[HSE] LaCu₂BiO₂S₂ (Cmm2): calculated band gap = 2.3 eV
[GGA-PBEsol] Zr₂MoGe₂ (P4/mbm), lattice fixed to that of Zr₂MoSi₂: calculated band gap = 0.0 eV
[r²SCAN] AlPd₆Te (P4/mmm): calculated band gap = 0.0 eV
[OFR2] ZrCo₄Al₅ (P4/mmm): calculated band gap = 0.0 eV
[HSE] Pu₄BiN₃ (Pm3̄m): calculated band gap = 0.0 eV
[r2SCAN0] CuGeF₄ (C2/c), at 6 gigapascals: calculated band gap = 4.4 eV
[GAM] RaIrPtO₆ (P3̄1c): calculated band gap = 0.0 eV
[r²SCAN] NaLaIn₂I₆ (R3), -4.5% [0001] uniaxial strain, lateral dimensions fixed: calculated band gap = 2.8 eV
[PBEsol+DMFT] ErTi₂Ga₄ (I4/mmm) (remark: 4f levels left out): calculated band gap = 0.0 eV
[HSE] Ba₂Lu₂O₅ (P4/mmm): calculated band gap = 3.5 eV
[HSE] CaZnSb₂ (I4/mmm): calculated band gap = 0.0 eV
[HSE] Pb₄SO₃ (P4̄3m): calculated band gap = 0.3 eV
[rev-vdW-DF2] Sn3SiS4Se4 (P2/m), on the lattice of Sn3GeS4Se4: calculated band gap = 0.4 eV
[HSE] UIr₆Ge₆ (P6/mmm) (remark: not the ground state): calculated band gap = 0.0 eV
[LDA] BaSrRh2O6 (P3m1): calculated band gap = 0.0 eV
[v2-sregTM] CaCu₂S₂ (P3̄m1): calculated band gap = 1.3 eV
[LAK] TiWAl₆ (C2/m), -1% uniaxial strain parallel to [100]: calculated band gap = 0.0 eV
[evGW0@PBEsol] InGa3Al2N6 (C222), -1% biaxial strain in the (001) plane: calculated band gap = 3.0 eV
[HSE] MgS (P3m1): calculated band gap = 4.5 eV
[HSE] W₂B₃ (Cmcm), lattice fixed to that of Cr₂B₃: calculated band gap = 0.0 eV
[vdW-DF-cx] Ti₃Ru (Fm3̄m), at 10 gigapascals: calculated band gap = 0.0 eV
[HSE] Hf3TiRh4Si4 (Cm): calculated band gap = 0.0 eV
[sX-LDA] BaSrHgPb (F4̄3m) (remark: doubtful: the gap is so narrow that the bands may be crossed or inverted): calculated band gap = 0.1 eV
[N12-SX] Kr (Fm3̄m): calculated band gap = 8.5 eV; vs expt.: Kr (solid, Fm-3m): band gap 11.61 eV
[LDA] Cs₂AgBiCl₆ double perovskite (Fm3̄m): calculated band gap = 1.5 eV; vs expt.: band gap 2.5 eV (single crystal, diffuse reflectance)
[HSE06@PBE] Ga8Te3Se5 (P3m1), +1.5% biaxial strain in the (0001) plane: calculated band gap = 0.7 eV
[OFR2] CoNi₂Al₃ (P4/mmm): calculated band gap = 0.0 eV
[HSE06@PBE] CsLaS₂ (R3̄m), (112̄0) plane strained biaxially by -0.8%: calculated band gap = 3.3 eV
[r2SCANh] HfClI3 (P63mc), on the lattice of TiClI3: calculated band gap = 4.0 eV
[r2SCAN+D3(BJ)] V₂Sn₃S₆Se₄ (P3m1), +3% uniaxial strain parallel to [112̄0]: calculated band gap = 0.0 eV
[LDA] GaSF (P3m1): calculated band gap = 3.1 eV
[LDA] Li2HfF6 (P312): calculated band gap = 7.2 eV